First-principles data

Formula & Space group & System & observed & Method & Remark & Result \\
\hline
Sc4Ir3Ag & R-3m & neutral Sc vacancy (next to 3 Ag, 5 Ir and 6 Sc), 32-atom cell & - & r2SCAN & - & avg. 1NN radial relaxation around the defect (+ outward, − inward) -0.155 Å; max. displacement of host atoms 0.928 Å \\
tetragonal Ag2Al(100) slab & P4/nmm & 8.6 Å film & - & r²SCAN+SOC & - & E_vac − EF 4.11 eV \\
Mo2S2SeTe & Pm & sheet, 2 layers & - & rVV10 & - & direction-averaged hole mass mh (harmonic mean) 3.000 m₀ \\
tetragonal La4Pt4Sr & I4/m & - & - & HSE06 & - & DOS near EF (about ±0.2 eV) 0.530 states/eV per atom \\
Ge3Rh5 & - & (100)-oriented slab, about 14 Å thick, with Au for the outermost Rh & - & r²SCAN-L & - & E_vac − EF 4.53 eV \\
SrZnGa2Sn & Imm2 & neutral Sn interstitial, 25-atom cell, from the pure elements & - & r2SCAN & - & formation energy 3.33 eV \\
rhombohedral CMoTi(11-20) slab & R3m & 9.1 Å film & - & r2SCAN & - & E_vac − EF 3.31 eV \\
trigonal H2S2Sr & P-3m1 & neutral vacancy on the Sr sublattice, 45-atom cell, from the pure elements & - & optB88-vdW & doubtful: it includes the strain energy of another functional's geometry & formation energy 7.80 eV \\
orthorhombic BrClPb(110) slab & Pnma & 7.8 Å film & - & HISS & - & ionization potential (IP) 7.73 eV \\
tetragonal BaSi2Zn2(100) slab & I4/mmm & 6.7 Å film & - & LDA & doubtful: it includes the strain energy of another functional's geometry & surface energy γ 1.03 J/m2 \\
tetragonal Fe5GaV4 & P4/mmm & - & - & LDA & - & total magnetic moment per atom 0.22 μB/atom \\
orthorhombic Ir2Pt(010) slab & Cmcm & 11.6 Å film & - & HSE06 & - & E_vac − EF 5.77 eV \\
triclinic Hf2Se10Sn2Zr & P-1 & neutral Zr-on-Hf antisite defect, 30-atom cell & - & r²SCAN+D3(BJ) & - & DOS near EF (about ±0.4 eV) 0.197 states/eV per atom \\
monoclinic Ge4Mo3Si4Ta & Pm & - & - & optB88-vdW & - & DOS near EF (about ±0.4 eV) 0.221 states/eV per atom \\
RbCo2Se2 & I4/mmm & - & ordered moment = 0.59 μB (single crystal, for Co, SQUID-VSM magnetisation) & PBEsol & - & elastic modulus C13 31.17 GPa; elastic modulus C33 59.00 GPa; elastic modulus C44 28.76 GPa; highest spin moment of any atom 0.765 μB; Poisson's ratio (Voigt–Reuss–Hill average) 0.241; polycrystalline longitudinal sound velocity 3.825 km/s \\
rhombohedral Cd5SSe3Te(11-20) slab & R3m & 4.3 Å film & - & r2SCAN & - & calculated minimum direct band gap 2.333 eV \\